| crystal | symmetry | case | method | remark | result | lab value |
|---|---|---|---|---|---|---|
| Zr3Nb2Ge3B | P6_3/mcm, #193 | - | PBEsol, quasi-harmonic to first order | - | average linear thermal expansion coefficient at 300 K (PBEsol) 6.9 ppm/°C; mean linear CTE (300–1000 K, PBEsol) 7.5 ppm/°C; thermodynamic Gruneisen parameter γ_th from PBEsol at T = 300 K 1.53; PBEsol thermal pressure coefficient at 300 K 3.47 MPa/K | - |
| Pb4Sn(CO3)5 | P1, #1 | - | r2SCAN | - | enthalpy of formation -1.45 eV atom⁻¹ | - |
| GaGe3Te | R-3m, #166 | - | r2SCAN+D4 | - | conduction-band effective mass 0.12 m₀ | - |
| Th3Rh2SnSb2 | P3m1 | - | r2SCAN | - | enthalpy of formation -1.06 eV atom⁻¹ | - |
| Hf2TiPb | I4/mmm, #139 | - | r2SCAN | - | enthalpy of formation -0.10 eV atom⁻¹ | - |
| MgSiS4 | C2/m, #12 | - | r2SCAN | - | calculated density 2.38 g/cm³; energy relative to the most stable decomposition products 92 meV/atom; cohesive energy 3.90 eV atom⁻¹ | - |
| BiCuOS | P4/nmm | - | HSE06 | - | theoretical bandgap 1.43 eV | band gap = 1.07 eV (powder, infrared diffuse reflectance) |
| K2AuSb | Cmcm, #63 | - | PBEsol | - | theoretical smallest valence-to-conduction band separation at the same k-point 1.00 eV | - |
| BaOs2B2 | I4/mmm | - | PBEsol | - | enthalpy of formation -0.14 eV atom⁻¹ | - |
| P2Se2S | C2, #5 | - | r2SCAN+rVV10 | - | E_exf per unit area 16.1 meV/Å^2 | - |
| Ti2Rh6B | Fm-3m, #225 | - | r2SCAN, from the Fermi surface | - | direction-averaged plasma frequency 4.57 eV | - |
| PbLaSbTe4 | P2/m, #10 | - | r2SCAN | - | atomic volume 36.6 Å³/atom | - |
| Li3Rh4H4 | P-6m2, #187 | - | r2SCAN | - | enthalpy of formation -0.08 eV atom⁻¹ | - |
| anatase TiO2 | I41/amd | - | vdW-DF3-opt2 | - | calculated density 3.87 g/cm³ | density = 3.84 g/cm³ (anatase, theoretical density) |
| 3C-AlN | - | - | HSE06 | - | theoretical bandgap 4.55 eV | band gap = 5.34 eV (zincblende) |
| AuBr | P4_2/ncm, #138 | - | vdW-DF-cx | - | magnetic moment 0.00 μB per atom | - |
| NaAlF4 | Cmcm, #63 | - | HSE06, on the structure from r2SCAN+rVV10, of the electrons alone, at long wavelengths | - | n (HSE06) 1.344; HSE06 birefringence 0.005 | - |
| Si2ON2 | Cmc2_1, #36 | - | GW (G0W0@r2SCAN) | - | theoretical bandgap 7.63 eV | - |
| BiAsO4 | I41/a | - | HSE06 | without LO-TO splitting | highest phonon wavenumber at q = 0 (without LO–TO splitting) 829 cm-1 | - |
| TlLaCd2Se4 | P-3m1, #164 | carriers: electrons | a thermal average over PBEsol's bands (fitted to HSE06's) | - | conduction-band conductivity mass m*_σ based on HSE06 band energies 0.179 m₀ | - |
| Li3Pt2Bi2 | P-4m2, #115 | - | r2SCAN+rVV10 | - | highest Γ-point phonon frequency without LO–TO splitting 374 cm-1 | - |
| Li2Th5As2O8 | I4/mmm, #139 | - | r2SCAN | - | calculated density 8.83 g/cm³; energy relative to the most stable decomposition products 1 meV/atom; cohesive energy 6.94 eV atom⁻¹ | - |
| langbeinite-type Rb2Mg2Cr3O12 | - | - | r2SCAN+rVV10 | - | calculated density 3.40 g/cm³; energy relative to the most stable decomposition products -20 meV/atom; cohesive energy 4.95 eV atom⁻¹ | - |
| InTaS2 | P63/mmc | - | r2SCAN | - | flat-surface absorptance averaged over the solar spectrum 52 %; daylight transmittance at a film thickness of 200 nm 0.0 % | - |